DFT results

zinc-blende iron mononitride in F-43m, #216, [110] axis strained uniaxially by -1.6% | GGA-PBEsol | volume: 9.1 Å³ per atom [experimental value: unstrained FeN (F-43m): volume 9.99 Å³/atom (diffraction)]
WMo3S4Te4 in P3m1, -0.75% uniaxial strain along [11-20] | rev-vdW-DF2 | volume: 21.4 Å³ per atom
trigonal Ge7C in P3m1, #156 | PET-MAD-S 1.6 (machine-learned potential) | volume: 20.1 Å³ per atom
orthorhombic Cd4Se2STe in Pmm2, #25, [100] axis strained uniaxially by -1.5% | PET-OMAD-S (machine-learned potential) | volume: 28.5 Å³ per atom
Sr2CuTeO6 in Fm-3m | GGA-PBE | volume: 13.4 Å³ per atom [experimental value: Sr2CuTeO6 (I4/m): volume 12.49 Å³/atom (diffraction)]
CrCo2Al in Fm-3m | PET-OMat-S (machine-learned potential) | volume: 11.6 Å³ per atom
Mo in Im-3m | r²SCAN | volume: 15.7 Å³ per atom [experimental value: volume 15.57 Å³/atom (diffraction)]
orthorhombic KLaTi2O6 in Pmm2, #25, [001] axis strained uniaxially by -1.2% | GGA-PBE | volume: 12.2 Å³ per atom